Computed values

We ran r2SCAN+rVV10 on AgGeO₃ in Pmma and found that its volume is 12.8 Å³/atom.
When Sc₄GaGeO in Cmcm is calculated with DFT-r2SCAN, the volume is 18.3 Å³/atom.
When Ba₂Zn₅Ga₃ in P4̄m2 is calculated with DFT-r2SCAN, the volume is 21.9 Å³/atom.
We ran DFT-r2SCAN on MnFeCuGe₂ in Pmma and found that its volume is 13.9 Å³/atom.
We ran r2SCAN+rVV10 on CsTlPb₂Sb₂ in P3̄m1 and found that its volume is 36.0 Å³/atom.
We ran DFT-r2SCAN on Fr2MgSn in Cmcm and found that its volume is 50.1 Å³/atom.
When Ra₂VBr₆ in P2₁/c is calculated with r2SCAN+U+rVV10, the volume is 33.0 Å³/atom.
When Cs2NaIF6 in P-1 is calculated with DFT-r2SCAN, the volume is 20.4 Å³/atom.
When ZnCrSi₄O₁₀ in P4/ncc is calculated with r2SCAN+U, the volume is 12.0 Å³/atom.
When PbMoBr₆ in C2/m is calculated with r2SCAN+U+rVV10, the volume is 33.1 Å³/atom.
When C15H13CdN3O5S in P-1 is calculated with r2SCAN+rVV10, the volume is 9.7 Å³/atom.
We ran DFT-r2SCAN on Ca₂Au₃InGa₄ in P4̄m2 and found that its volume is 20.8 Å³/atom.
We ran r2SCAN+rVV10 on La₆Se₅S in C2/m and found that its volume is 27.6 Å³/atom.
When Y₂NiAl₄Ge₂ in I4/mmm is calculated with DFT-r2SCAN, the volume is 18.3 Å³/atom.
We ran DFT-r2SCAN on RhZnGa₄ in I4/mcm and found that its volume is 16.2 Å³/atom.
When Cs₂PbI₂Br₂ in I4/mmm is calculated with r2SCAN+rVV10, the volume is 46.6 Å³/atom.
When Au₅Sn in P1̄ is calculated with DFT-r2SCAN, the volume is 18.4 Å³/atom. When Au5Sn (R32) is measured, the volume is 17.88 Å³/atom (diffraction).
When Li4MgPt2Zn in P-4m2 is calculated with DFT-r2SCAN, the volume is 14.3 Å³/atom.
When FeNiAl₂ in Fm3̄m is calculated with DFT-r2SCAN, the volume is 11.8 Å³/atom.
When Ru2AlGe in Pmma is calculated with DFT-r2SCAN, the volume is 13.4 Å³/atom.
When ZrPdAuIn in F4̄3m is calculated with DFT-r2SCAN, the volume is 18.6 Å³/atom.
We ran DFT-r2SCAN on Sc₂AuIn in Fm3̄m and found that its volume is 20.9 Å³/atom.
We ran DFT-r2SCAN on MgHf₂Ag in P4mm and found that its volume is 20.6 Å³/atom.
We ran r2SCAN+U on LiCrSnF₆ in P312 and found that its volume is 13.2 Å³/atom.
When CePt₂In₂ in P2₁/m is calculated with DFT-r2SCAN, the volume is 21.1 Å³/atom.
We ran r2SCAN+rVV10 on Y₂SiTe in R3̄m and found that its volume is 27.3 Å³/atom.
We ran r2SCAN+rVV10 on FrAsCl₆ in C2/c and found that its volume is 28.4 Å³/atom.
When C18H13N3O in P-1 is calculated with r2SCAN+rVV10, the volume is 9.4 Å³/atom.
When C₁₃H₃₂Br₂N₂O₂ in P1 is calculated with r2SCAN+rVV10, the volume is 8.6 Å³/atom.
We ran DFT-r2SCAN on LaGdZr₂O₇ in Imma and found that its volume is 13.9 Å³/atom.
We ran DFT-r2SCAN on K₂AuPuO₆ in I4/mmm and found that its volume is 15.5 Å³/atom.
We ran DFT-r2SCAN on Li₄Ca₃Mn₂N₆ in C2/m and found that its volume is 11.4 Å³/atom.